CdZn7SeTe7 [P1], neutral Te-on-Zn antisite (site 6 of 7), 32-atom cell by GW (G0W0@PBE) -> computed widest band gap in the vicinity of the Fermi level 1.075 eV, computed gap between the highest occupied and lowest unoccupied levels 1.075 eV
tetragonal WZn3N4 [I-42m, No. 121], N-site O (ON), sublattice concentration 1/16 by HSE06 (remark: doubtful: the k-mesh, or the interpolation on it, may be too coarse) -> computed widest band gap in the vicinity of the Fermi level 2.895 eV [measured: undoped WZn3N4 (Pmn21): band gap 4.0 eV (powder, diffuse reflectance)]
triclinic Hg5CdS6 [P1, No. 1] by DD-PBE0 -> computed widest band gap in the vicinity of the Fermi level 2.056 eV, computed gap between the highest occupied and lowest unoccupied levels 2.056 eV
orthorhombic Al2BaS2Se2 [Cccm, No. 66], Se-site As (AsSe), doped with 6.25% arsenic by HSE06 -> computed widest band gap in the vicinity of the Fermi level 2.482 eV, computed gap between the highest occupied and lowest unoccupied levels 1.404 eV, net spin magnetisation per cell 1 Bohr magnetons, maximum site-projected spin moment 0.420 Bohr magnetons